Simulation summary

GaSi₂P (space group R3m) by r2SCAN meta-GGA -> computed minimum direct band gap 1.57 eV
PdAsSe (space group P2₁3) by r²SCAN+rVV10 -> volume-normalized absorption cross-section of a small spherical particle in water, averaged over λ = 700–1350 nm 7.2 μm² per μm³, volume-normalized absorption cross-section of a small spherical particle in water, averaged over λ = 400–700 nm 12.6 μm² per μm³
Cs2NaTaO4 (space group P21/m) by r2SCAN meta-GGA -> computed electronic band gap 4.84 eV
Y₂GeI₂ (space group R3̄m) by vdW-DF3-opt2 -> magnetization M 0.00 μB/atom
PdCaSr₃ (space group Pm3̄m) by r²SCAN, from the optical spectrum -> intraband plasma frequency 3.03 eV
WCs₂O₄ (space group I4̄2d) by r2SCAN meta-GGA -> heat of formation -2.30 eV atom⁻¹
LaIrGe (space group P-6m2) by r2SCAN meta-GGA -> computed electronic band gap 0.00 eV; vs observed: LaIrGe (tI12 (LaPtSi), I41md): band gap 0 eV (a metal, no gap)
TiPd₂Te₂ (space group I4̄2d) by r²SCAN+rVV10 -> computed electronic band gap 0.34 eV
LaMgAg (space group P-6m2) by a learned potential, harmonic, on a structure that the potential relaxed and DFT didn't -> frequency of the softest zone-centre optic mode with a machine-learning interatomic potential (negative when imaginary) 79 1/cm, ML-potential frequency of the top Gamma-point phonon excluding the LO shift 224 1/cm, MLIP-predicted frequency of the softest cell-doubling mode (negative for an unstable mode) -21 1/cm, imaginary soft-mode frequency from an ML potential (most negative value, 0 if none) -21 1/cm, highest phonon frequency from a machine-learned interatomic potential 232 1/cm
hexagonal BaBr₂ (space group P6̄2m) by r²SCAN+rVV10 -> density 4.92 g/cm³, E_compound − E_competing phases -843 meV/atom, cohesive energy per atom 4.28 eV atom⁻¹; vs observed: BaBr2 (Pnma): cohesive energy 283.2 kcal/mol (298 K); BaBr2 (orthorhombic, Pnma): density 4.781 g/cm³ (298 K)
Te₃O₅F₂ (space group P2₁) by HSE06 hybrid DFT -> computed electronic band gap 4.39 eV
TiBa₃S₅ (space group I4/mcm) by HSE06 hybrid DFT -> computed electronic band gap 2.21 eV
Pd₂SrGe₂ (space group I4/mmm) by r2SCAN meta-GGA -> solar absorptance αs (flat surface) 40 %, LSPR quality factor −ε′/ε″ (λ = 633 nm) 0.40, 633 nm reflectivity 55 %, visible light transmission (VLT) at 10 nm film thickness 50 %, polarization-dependent reflectance difference (633 nm) 21 points, intermediate principal plasma energy normalized to the largest 0.95
ZnCu₂Zr₂ (space group P4/mbm) by r2SCAN meta-GGA -> heat of formation -0.19 eV atom⁻¹
Be₃Cu (space group Fm3̄m) by r²SCAN+rVV10 -> V/N 8.7 Å³/atom
Ga₅NaGe (space group P4/nmm) by r²SCAN+rVV10 -> density 5.53 g/cm³, E_compound − E_competing phases 167 meV/atom, cohesive energy per atom 2.87 eV atom⁻¹, density of states at the Fermi level 0.37 per eV per atom
Sc₂LiSbO₆ (space group R3) by G0W0@r²SCAN (with r²SCAN's spin-orbit coupling added) -> computed spin-orbit-corrected G0W0 minimum direct gap 6.63 eV, computed difference between the direct and fundamental band gaps (G0W0+SOC) 0.12 eV
InLiTe₂ (space group P4̄m2) by HSE06 hybrid DFT -> computed electronic band gap 1.69 eV; vs observed: InLiTe2 (tetragonal, I-42d): band gap 1.5 eV (direct)
LaRu2Ga2B (space group P4/mmm) by PBEsol with the coupling to phonons -> electronic specific heat coefficient γ 4.07 mJ/(mol K²)
BaN₂ (space group C2/c) by r²SCAN+D3 -> heat of formation -0.72 eV atom⁻¹; vs observed: formation enthalpy -41 kcal/mol (298 K)
GaY₃O₆ (space group Cmc2₁), start: r²SCAN by GW (G0W0@r²SCAN) -> computed electronic band gap 6.03 eV; vs observed: band gap 5.49 eV (powder, UV-visible absorption)
Rh₂Re (space group Cmcm) by isotropic Eliashberg theory in PBEsol -> superconducting Tc within the isotropic approximation to Eliashberg theory 0.1 K
Bi₂PbCd (space group P4/mmm) by r²SCAN+rVV10 -> magnetization M 0.00 μB/atom
AgAsS₂ (space group C2/c) by r2SCAN meta-GGA -> V/N 20.6 Å³/atom; vs observed: AgAsS2 (R-3): volume 21.44 Å³/atom (diffraction)
BeMn₃LuSi (space group P6̄m2) by r2SCAN meta-GGA -> largest atom-resolved magnetic moment 3.20 μ_B, μ_0M_s 0.00 T, magnitude of the spin polarisation of the Fermi-level density of states 0.0 %, E(lowest non-FM order) − E(FM) -110.8 meV per magnetic atom
half-Heusler IrTiSb by r²SCAN+rVV10 -> magnetization M 0.00 μB/atom
Bi₆NiCl (space group C2/m) by r²SCAN+rVV10 -> largest principal value of ωp 3.83 eV, ratio of the highest to the intermediate plasma energy ħω_p 3.0
YAgS2 (space group Pnma) by an independent-particle absorption spectrum (r²SCAN, shifted to HSE06's gap) -> birefringence Δn at 589 nm 0.095, optical constant n at 589 nm 2.61, computed blueshift of the optical absorption onset from the electronic band gap 0.15 eV
Zn₂Sc (space group P6/mmm) by r²SCAN+rVV10 -> V/N 16.9 Å³/atom
InP₃ (space group R3̄m) by r²SCAN+rVV10 -> heat of formation -0.15 eV atom⁻¹
Th₂SiP₆O₂₁ (space group P1̄) by r²SCAN, of the electrons alone, at long wavelengths -> real part of the refractive index 1.623, Δn 0.052
Rb₂Al₂O₇B₂ (space group P312) by r2SCAN meta-GGA -> heat of formation -2.81 eV atom⁻¹